Computed values

compound	symmetry	system	theory	remark	volume [Å³ per atom]	experiment
tetragonal strontium magnesium tungstate	-	-1% (001) biaxial strain	DFT (PBEsol)	-	12	-
BiSb₃Se₆	R3m	-1.5% (0001) biaxial strain	PBE+D3(BJ)	-	26	-
Ta4Nb4As3P5	Pm	-0.8% uniaxial strain along [100]	PET-MAD-S 1.6 (machine-learned potential)	-	16	-
2H-Si₀.₅Ge₀.₅	-	+1.2% (0001) biaxial strain	vdW-DF-cx	-	22	-
Pt₅InSi	P4/mmm	-	SevenNet-l3i5 (machine-learned potential)	-	16	-
Ge2ZrNbO6	P4/mmm	-	SevenNet-0 (machine-learned potential)	-	14	-
TiNb₂TaC₄	P2/m	-1.2% (100) biaxial strain	DFT (PBE)	-	11	-
ordered Ga₀.₇₅Al₀.₂₅N	Pm	-	GFN1-xTB (tight binding)	-	13	-
Mn₃TeO₆ (trimanganese tellurate)	R3̄	-	MACE-MPA-0 (machine-learned potential)	not the ground state	13	volume 12.11 Å³/atom (293 K, diffraction)
Cr₃CN₂	P3̄m1	-	MACE-MPA-0 (machine-learned potential)	-	8	-
beta-gallia	-	uniaxial strain ∥ [010]: +3%	DFT (PBEsol)	-	11	unstrained Ga2O3 (C2/m): volume 10.44 Å³/atom (273 K, diffraction)
AuSn2	I4/mmm	-	DFT (PBE)	-	24	AuSn2 (Pbca): volume 23.88 Å³/atom (diffraction)
Ba₂InSbTe₅	Cmc2₁	-	MACE-MPA-0 (machine-learned potential)	-	38	Ba2InSbTe5 (Pnma): volume 35.34 Å³/atom (153 K, diffraction)
InS (indium(II) sulfide)	I4/mcm	uniaxial strain ∥ [110]: -1.5%	PET-MAD-S 1.6 (machine-learned potential)	-	25	unstrained InS (Pnnm): volume 23.29 Å³/atom (diffraction)
Zn3InAlO6	R3m	+1.5% uniaxial strain along [11-20]	SevenNet-0 (machine-learned potential)	-	12	-
hexagonal mercury oxide	-	-	PBE+rVV10L	-	17	HgO (Imm2): volume 16.13 Å³/atom (diffraction)
Sr₂SnRuO₆	I4/m	-	MACE-MPA-0 (machine-learned potential)	-	13	-
GaS	P-6m2	-	PBE+D3(BJ)	-	21	GaS (P63/mmc): volume 21.57 Å³/atom (diffraction)
MnCoPdNi	Pmmm	-3% (100) biaxial strain	DFT (PBEsol)	-	12	-
ordered Ba₀.₅Sr₀.₅TiO₃	P4/mmm	-	PET-OMat-S (machine-learned potential)	-	13	-
Mg₄Zn₃O₇	R3̄m	uniaxial strain ∥ [11̄00]: -1.5%	DFT (PBEsol)	-	9	-
Ge₉SnSi₂	Cm	uniaxial strain ∥ [010]: +4.5%	DFT (PBEsol)	-	24	-
Sr₂FeWO₆ (SFWO)	Fm3̄m	-	DFT (PBEsol)	-	12	Sr2FeWO6 (P21/c): volume 12.57 Å³/atom (diffraction)
GaBN₂	P6̄2m	-	DFT (LDA)	-	11	-